Calculated properties

K4ZnBiSb (R3m); r2SCAN+D3(BJ); max. Γ phonon freq. (computed cell) 276.2 cm^-1
PbZnTe2 (P-4m2); r²SCAN; lowest zone-center optical phonon frequency (negative if imaginary) -28.37 cm^-1
LiAuH2 (R-3m); GGA-PBEsol; C44 21.90 GPa; VRH Poisson's ratio 0.283; vL (polycrystal) 2.914 km s⁻¹; polycrystalline shear wave velocity 1.603 km s⁻¹; θD from the mean sound velocity 246.5 K
Zn6Se5S (P31m); optB86b-vdW+U; average electron effective mass 0.13 mₑ
Na8SeO3 (Pm-3m); GGA-PBEsol; static εr 9.5
Al3NPAs (Imm2), pressure: 7.5 GPa; r²SCAN; volume 16.0 Å³/atom
Be6Te5O (P31m); DD-PBE0; calculated band-gap energy 2.05 eV
CaPd3B (P4mm), +4.5% shear deformation between [001] and [110]; mBEEF; calculated band-gap energy 0.00 eV
Mn6InGaC2 (Fm-3m); PET-OMat-S (machine-learned potential); E_form -0.11 eV per atom
Ag2ZnSiSSe3 (Cm), -0.8% biaxial strain in the (100) plane; DD-r2SCANH; calculated minimum direct band gap 1.984 eV
GaBr2I (P-1), pressure: 2 GPa; PET-MAD-S 1.6+D3(BJ) (machine-learned potential); lowest zone-center optical phonon frequency (negative if imaginary) 39.30 cm^-1
defect chalcopyrite cobalt thiogallate; MACE-MPA-0 (machine-learned potential) (remark: without LO-TO splitting); highest optical phonon frequency at Γ 331 cm^-1
germanium monophosphide (P-3m1); HSE06; calculated minimum direct band gap 1.257 eV [experimental value: GeP (C2/m): band gap = 0.9 eV]
Cu2HgCl2Br2 (C2); PET-OMAD-S+D3(BJ) (machine-learned potential) (remark: without LO-TO splitting); highest optical phonon frequency at Γ 260 cm^-1
NbZr2TiN4 (Pmm2); r²SCAN; volume 11.0 Å³/atom
Hf2PtSe3Te3 (Cm), uniaxially strained by -1% along [010]; r2SCAN+D3(BJ)-ATM+SOC; calculated band-gap energy 0.16 eV
rock-salt CaTe (Fm-3m), +3% biaxial strain in the (110) plane; vdW-DF-cx; calculated minimum direct band gap 2.622 eV
zinc carbodiimide (I-42d), uniaxially strained by -1% along [110]; GGA-PBEsol; E_strained − E_unstrained 0.222 meV per atom; applied uniaxial stress (σ > 0 for tension) -0.543 GPa
mercury(II) sulfide (Pmmn), keeping the HgSe lattice; HSE06; calculated minimum direct band gap 0.820 eV [experimental value: unstrained HgS (P3121): band gap = 2.1 eV (red form)]
Cu3VSe3Te (R3m); GGA-PBEsol (remark: without LO-TO splitting); highest optical phonon frequency at Γ 342 cm^-1
K5AuAs2 (R-3m); GGA-PBEsol; volume 31.3 Å³/atom [experimental value: K5AuAs2 (P63/mmc): volume = 34.15 Å³/atom (diffraction)]
L12 Fe3Pt (Pm-3m); r²SCAN (remark: without LO-TO splitting); highest optical phonon frequency at Γ 276 cm^-1
Zr3Ti3AgIn (R3); HSE06; volume 19.6 Å³/atom
YSc2In2N5 (Cm); HSE06; calculated minimum direct band gap 2.466 eV